Computed values

1. phoenicochroite (Pb2CrO5): DD-r²SCANH with spin-orbit coupling calculated band gap 3.24 eV [experiment: Pb2CrO5 (C2/m): band gap 2.4 eV (film, spectral photoconductivity)]
2. GaAl4Sb5 (space group Imm2): HSE06 calculated band gap 1.60 eV [experiment: Al0.8Ga0.2Sb (alloy, F-43m): band gap 1.49 eV (300 K, cast ingot, p-type 8.6e17 to 2.8e18 cm-3, optical)]
3. K3GaP2 (space group Ibam): HSE06 calculated band gap 1.53 eV
4. Ba5Bi2O2 (space group Ima2): HSE06 calculated band gap 1.50 eV
5. Tl2TiO3 (space group Pnma): DD-RSH-CAM with spin-orbit coupling calculated band gap 3.25 eV
6. K2HgGeTe4 (space group I-42m): HSE06 calculated band gap 1.11 eV
7. PbSnTe2 (space group P4/mmm): r²SCAN+rVV10 (remark: without spin-orbit coupling) calculated band gap 0.13 eV
8. Hf2ZrN4 (space group Cmcm): HSE06 calculated band gap 0.74 eV
9. Sr5CaO6 (space group C2/m): HSE06 calculated band gap 4.84 eV
10. Zn4TeSe2S (space group I-42m): r²SCAN+rVV10 calculated band gap 1.90 eV
11. Zn3Se2S (space group Cc): DD-r²SCANH with spin-orbit coupling calculated band gap 3.09 eV
12. MgCdSn2As4 (space group I-4): r²SCAN+rVV10 calculated band gap 0.55 eV
13. ScCrOS2 (space group Pnma): HSE06 calculated band gap 2.35 eV
14. CaWN3 (space group C2/m): HSE06 calculated band gap 1.43 eV
15. fayalite (Fe2SiO4): r²SCANh calculated band gap 2.00 eV
16. CuCdF4 (space group I4/mcm): r²SCAN+U calculated band gap 3.66 eV